ordered RuGe₀.₅Si₀.₅ (P2₁) was studied in MACE-MPA-0 (machine-learned potential), where its volume equals 13.9 Å³ per atom.
GeSi₂ (P3m1) (uniaxially strained by -3% along [0001]) was studied in PET-OMat-S (machine-learned potential) (remark: without LO-TO splitting), where its top optical phonon equals 492 cm⁻¹.
Within r2SCAN, perovskite KZnF3 (Pm-3m) (-2.25% uniaxial strain along [001], other dimensions held) is found to have an energy relative to the unstrained cell of 3.932 meV/atom and a uniaxial stress, positive in tension of -3.914 GPa.
As measured, unstrained SiC (P63mc) has a volume of 10.34 Å³/atom (diffraction). Within Tersoff (force field), 2H-SiC (P63mc) (+0.5% biaxial strain in the (0001) plane) is found to have a volume of 10.2 Å³ per atom.
Within PBE, α-KBH₄ (F-43m) (+2% strain along [110], no Poisson relaxation) is found to have a mean distance to the nearest neighbour of 1.497 Å, a shortest distance from B to its first shell of neighbours of 1.230 Å and a longest distance from B to its first shell of neighbours of 1.231 Å.
HfBa₂S₄ (I4/mmm) was studied in PET-MAD-S 1.6 (machine-learned potential), where its volume equals 27.6 Å³ per atom.
Within PET-MAD-S 1.6 (machine-learned potential), ordered ZnS₀.₂Se₀.₄Te₀.₄ (R3m) (uniaxially strained by -1.2% along [11-20]) is found to have a volume of 24.2 Å³ per atom.
Within GLLB-SC, CdCaAsBr (Pmm2) (at 1 GPa) is found to have a mean electron mass of 0.25 electron masses.
Within revPBE, ordered Mg₀.₅Cd₀.₅S₀.₅Se₀.₅ (Pmm2) is found to have a shear modulus (Hill average) of 16.57 GPa, a Young's modulus (Hill average) of 44.31 GPa, a Poisson's ratio (Hill average) of 0.337, a longitudinal speed of sound in a polycrystal of 4.243 km/s and a transverse speed of sound in a polycrystal of 2.103 km/s.
Within GW (G0W0@PBE), HfZrO4 (P-4m2) (+1.2% uniaxial strain along [001]) is found to have a theoretical smallest direct gap of 6.038 eV.
TaLi₇O₆ (R3) was studied in HSE06@PBE, where its theoretical band gap equals 6.40 eV.
Hg5SeTe4 (I4/mmm) was studied in r2SCAN, where its density equals 9.595 g/cm³, its mean distance to the nearest neighbour equals 2.933 Å, its lattice constant a equals 4.259 Å, its lattice constant c equals 30.39 Å and its mean distance from the Hg site to its 6 nearest neighbours equals 3.021 Å.
Within PET-MAD-S 1.6+D3(BJ) (machine-learned potential), BiTeF (P63mc) is found to have a lowest optical phonon at the zone centre (negative if imaginary) of 12.30 cm⁻¹.
rock-salt LaP (lattice parameters set to LaSe values) was studied in PBE (remark: without LO-TO splitting), where its top optical phonon equals 146 cm⁻¹.
ordered Al₂Te₀.₅Se₀.₅P (Fmm2) was studied in SevenNet-l3i5 (machine-learned potential), where its volume equals 21.9 Å³ per atom.
Within PBEsol, Ti₃NbSi₂Ge₂ (Pmm2) is found to have a density of states within about 0.2 eV of the Fermi level of 0.513 states/eV per atom.
Within rev-vdW-DF2, PdTiTe₂S₂ (P2/m) is found to have a theoretical band gap of 0.00 eV.
TlO₄Cl (F-43m) (+2.25% equibiaxial strain in (110)) was studied in GW (G0W0@PBE), where its theoretical band gap equals 6.99 eV.
ordered Ba₀.₅Sr₀.₅TiO₃ (I4mm) (+2.4% equibiaxial strain in (001)) was studied in PBEsol, where its mean electron mass equals 0.59 electron masses.
CdS (P6₃/mmc) was studied in PBE, where its energy relative to the wurtzite structure equals 177.3 meV/atom.
Within PET-OMat-S (machine-learned potential), Ti (P6/mmm) (remark: without LO-TO splitting) is found to have a top optical phonon of 212 cm⁻¹.
LiVMo2O8 (C2/c) was studied in PBE+U, where its volume equals 11.2 Å³ per atom.
PtSnSe₄ (P-3m1) (+0.75% equibiaxial strain in (0001)) was studied in rVV10, where its lattice constant a equals 3.911 Å, its lattice constant c equals 11.00 Å, its density equals 7.175 g/cm³, its mean distance to the nearest neighbour equals 2.687 Å, its shortest distance from Sn to its first shell of neighbours equals 2.782 Å and its longest distance from Sn to its first shell of neighbours equals 2.782 Å.
Within PBE, a sheet of Bi3SbS3Te3 (+2% biaxial strain in its plane) is found to have an energy relative to the unstrained cell of 5.899 meV/atom and a mean in-plane stress, positive in tension of 1.521 N/m.
Experimentally, Ge (diamond type, Fd-3m) has a highest zone-centre phonon of 301 cm⁻¹ (Raman scattering). Ge (I4/mmm) was studied in PBE (remark: without LO-TO splitting), where its top optical phonon equals 279 cm⁻¹.
Experiment gives Si3N4 (cubic spinel, Fd-3m) at ambient pressure a band gap of 4.8 eV (powder, soft X-ray absorption and emission spectroscopy). β-Si₃N₄ (P6₃/m) (at 10 GPa) was studied in GFN1-xTB (tight binding), where its theoretical smallest direct gap equals 5.504 eV.
CdLi₂SiSe₄ (I-4) (+1.2% equibiaxial strain in (001)) was studied in PBEsol, where its strain normal to the (001) plane equals -1.660 %.
L12 PtNi₃ (Pm-3m) was studied in PET-OMat-S (machine-learned potential), where its longitudinal speed of sound in a polycrystal equals 5.057 km/s, its transverse speed of sound in a polycrystal equals 2.645 km/s and its elastic Debye temperature equals 383.6 K.
Within SevenNet-0 (machine-learned potential), WNbTiN₃ (P3m1) is found to have a bulk modulus of 298 GPa.
Within PBEsol, AgCuAl (C2/m) (-1.5% biaxial strain in the (001) plane) is found to have a volume of 14.2 Å³ per atom.
Within PBE, a two-dimensional crystal of NbWS₃Se (remark: doubtful) is found to have a work function of 5.82 eV.
Within PBE0@PBE, MgSnZn2O4 (P-42m) (at 8 GPa) is found to have a theoretical band gap of 2.05 eV.